DFT results

Ga-I (+1.8% shear, axes [010] and [001]) was studied in LDA (VWN), where its density of states within about 0.2 eV of the Fermi energy equals 0.215 states/eV per atom and its avg. Fermi velocity vF equals 7.742 10⁵ m/s.

D022 TiAl3 (I4/mmm) was studied in GGA-PBEsol, where its density of states within about 0.2 eV of the Fermi energy equals 0.430 states/eV per atom, its avg. Fermi velocity vF equals 4.643 10⁵ m/s, its orientationally averaged unscreened plasma frequency equals 4.265 eV, its free-carrier plasma energy in the ab plane equals 4.383 eV, its bare c-axis plasma frequency ωp,c equals 4.018 eV and its direction-averaged ρλ equals 14.27 10⁻¹⁶ Ω m².

Within r²SCAN, hexagonal VB2 (under uniaxial strain of +0.75% in the [11-20] direction) is found to have a density of states within about 0.2 eV of the Fermi energy of 0.381 states/eV per atom, an avg. Fermi velocity vF of 5.093 10⁵ m/s, an orientationally averaged unscreened plasma frequency of 6.153 eV, a direction-averaged ρλ of 7.235 10⁻¹⁶ Ω m², a strain energy of 0.901 meV per atom and an axial stress under uniaxial loading (tensile positive) of 4.922 GPa.

MgCNi3 (Pm-3m) (at 12 GPa) was studied in GGA-PBEsol, where its density of states within about 0.2 eV of the Fermi energy equals 0.839 states/eV per atom, its orientationally averaged unscreened plasma frequency equals 3.523 eV and its direction-averaged ρλ equals 10.45 10⁻¹⁶ Ω m². Experiment gives MgCNi3 (Pm-3m) at ambient pressure a plasma energy of 2.11 eV (polycrystal, 300 K, Drude-Lorentz fit to infrared conductivity).